Formula & Space group & Case & experimental value & Theory & Remark & Result \\
\hline
orthorhombic Si2SnGeO8 & No. 35 & - & - & GGA-PBEsol & - & average electron effective mass 0.31 mₑ \\
cubic Ba2RuTaO6 (barium ruthenium tantalum oxide) & No. 225 & - & - & GGA-PBEsol & without LO-TO splitting & highest optical phonon frequency at Γ 785 cm-1 \\
rhombohedral iron(III) fluoride & No. 167 & +3.38% shear strain between [11-20] and [1-100] & unstrained FeF3 (rhombohedral, R-3c): ordered moment = 4.45 μB (for Fe, neutron diffraction) & GGA-PBEsol & - & maximum spin magnetic moment on a single atom 4.004 μ_B; E(ε) − E(0) 1.972 meV atom⁻¹; tangential stress 1.400 GPa \\
orthorhombic SrCaSi (strontium calcium silicide) & No. 62 & - & volume = 30.63 Å³/atom (diffraction) & GGA-PBEsol & - & volume per atom 29 A^3/atom \\
orthorhombic Pb2BiNbO6 (lead bismuth niobium oxide) & No. 38 & -3% biaxial strain in the (010) plane & - & GGA-PBE & doubtful & average electron effective mass 0.55 mₑ \\
hexagonal molybdenum mononitride (MoN) & No. 186 & - & - & GGA-PBE & - & lowest Γ-point phonon frequency excluding acoustic modes (imaginary reported as negative) 94.49 cm-1 \\
Heusler VMn2Al & Fm-3m & - & ordered moment = 1.5 μB (for Mn, give or take 0.3, by neutron diffraction) & GGA-PBE & doubtful & density of electronic states g(E) within roughly 0.2 eV on either side of the Fermi level 0.730 states/eV per atom; average band velocity magnitude at E_F 2.105 10⁵ m/s; spin polarization P close to the Fermi level -96.02 %; maximum spin magnetic moment on a single atom 1.421 μ_B; polarization-averaged intraband plasma energy 2.872 eV; ρ_0λ averaged over transport directions 14.00 10⁻¹⁶ Ω m² \\
monoclinic CdZnSe2 (cadmium zinc selenide) & No. 8 & - & - & MACE-MPA-0 (machine-learned potential) & - & volume per atom 27 A^3/atom \\
monoclinic SnBeS2 (tin beryllium sulfide) & No. 8 & - & - & r2SCAN+rVV10 & - & average electron effective mass 0.46 mₑ \\
rhombohedral InAlSe3 (indium aluminum selenide) & No. 167 & at 8 GPa & - & GGA-PBE & - & theoretical energy gap 0.2 eV \\
tetragonal NiFeCo intermetallic & No. 107 & - & - & GGA-PBE & - & c-axis Drude plasma frequency 5.795 eV; ρ_0λ averaged over transport directions 6.619 10⁻¹⁶ Ω m²; basal-plane resistivity scaling figure of merit (ρ_0λ) 6.040 10⁻¹⁶ Ω m²; ρλ along the c-axis 8.188 10⁻¹⁶ Ω m² \\
rhombohedral Co3RuGeSi3 & No. 146 & - & - & GGA-PBE & - & density of electronic states g(E) within roughly 0.2 eV on either side of the Fermi level 0.565 states/eV per atom; spin polarization P close to the Fermi level -53.47 %; maximum spin magnetic moment on a single atom 0.310 μ_B \\
orthorhombic Lu2Fe4SnSi3 (lutetium iron tin silicide) & No. 28 & - & - & GGA-PBE & - & volume per atom 15 A^3/atom \\
spinel cadmium chromium sulfide & - & +1% biaxial strain in the (001) plane & unstrained CdCr2S4 (normal cubic spinel, Fd-3m): ordered moment = 3 μB (single crystal, for Cr, 2 K, SQUID magnetometry) & GGA-PBEsol & - & maximum spin magnetic moment on a single atom 2.925 μ_B \\
tetragonal Cs2Mg2SbBi & No. 99 & - & - & PBE+D3(BJ) & - & volume per atom 36 A^3/atom \\
HfZrN2 & P-6m2 & - & - & GGA-PBE & - & formation enthalpy -1.8 eV atom⁻¹ \\
MgNiF4 & Cmmm & - & - & GGA-PBE & - & formation enthalpy -2.6 eV atom⁻¹ \\
Ru2Co3Al5 & P-6m2 & - & - & SevenNet-0 (machine-learned potential) & - & formation enthalpy 0.0 eV atom⁻¹ \\
rhombohedral WVCAs & No. 160 & - & - & PET-OMAD-S (machine-learned potential) & - & C44 53.55 GPa; Hill-averaged Poisson ratio 0.350; speed of sound (longitudinal, polycrystalline) 5.315 km/s; polycrystalline transverse sound velocity 2.556 km/s; Θ_D (elastic) 368.3 K \\
ZrV2N3 & I4/mmm & - & - & MACE-MPA-0 (machine-learned potential) & - & formation enthalpy -1.2 eV atom⁻¹ \\
trigonal GaAlP2 (gallium aluminum phosphide) & No. 156 & +2% uniaxial strain along [1-100] & - & PET-OMAD-S (machine-learned potential) & - & volume per atom 20 A^3/atom \\
orthorhombic Al4PAs2Sb & No. 25 & - & - & PET-OMat-S (machine-learned potential) & - & Θ_D (elastic) 375.6 K \\
tetragonal GdCoAgB2 (gadolinium cobalt silver boride) & No. 119 & - & - & PET-OMat-S (machine-learned potential) & - & lowest Γ-point phonon frequency excluding acoustic modes (imaginary reported as negative) 103.9 cm-1 \\
monoclinic TiMoN2 (titanium molybdenum nitride) & No. 12 & -0.8% biaxial strain in the (100) plane & - & GGA-PBEsol & - & volume per atom 10 A^3/atom \\